Benchmark for Cs3HSe2O8 (C2/c)

Volume. In the lab it is 19.81 Å³/atom (diffraction). Calculations give 19.76 Å³/atom with r²SCAN.